First-principles data

1. PtNiAs2 (space group P-3m1): r²SCAN-L volume 16.2 Å3/atom
2. AlIn2AsSb2 (space group P3m1), -1% biaxial strain in the (0001) plane: LC-ωPBE volume 28.7 Å3/atom
3. Rh2Ti (space group Cmmm), +0.5% biaxial strain in the (001) plane: BLYP volume 15.3 Å3/atom
4. Li2Mg2AlGaO6 (space group C2): DFT-HSE06 volume 8.5 Å3/atom
5. Y4AsP2Te (space group Cmmm): DFT-r2SCAN volume 24.9 Å3/atom
6. GaLiSeS (space group I2_12_12_1), +0.75% biaxial strain in the (001) plane: DFT-HSE06 volume 21.8 Å3/atom
7. YbHgSn (space group P63mc), -1% biaxial strain in the (0001) plane: MACE-MPA-0 (machine-learned potential) volume 25.5 Å3/atom
8. Cu2GeS3 (space group Imm2): DFT-r2SCAN volume 18.3 Å3/atom
9. TaAg3SSe3 (space group R3m), -2.25% biaxial strain in the (0001) plane: r²SCAN+D3(BJ)-ATM+SOC volume 28.2 Å3/atom
10. W2N (space group R-3m), at 8 GPa: SCAN+rVV10 volume 11.7 Å3/atom
11. TaTe4 (space group P4/mcc), +0.8% uniaxial strain along [001]: DFT-PBEsol volume 28.9 Å3/atom; vs experiment: unstrained TaTe4 (P4cc): volume 28.89 Å³/atom (diffraction)
12. Ag2Y2Se3S (space group Cm), at 2 GPa: DFT-PBEsol volume 23.1 Å3/atom
13. NaIBr6 (space group R-3): vdW-DF-C09 volume 29.6 Å3/atom
14. InPt2Sc (space group I-4m2): HISS volume 17.2 Å3/atom
15. Z-phase CrTaN (space group P4/nmm): DFT-HSE06 volume 10.9 Å3/atom
16. Ge2Sn4Se5Te (space group P3m1), -1% biaxial strain in the (11-20) plane: TPSS volume 26.4 Å3/atom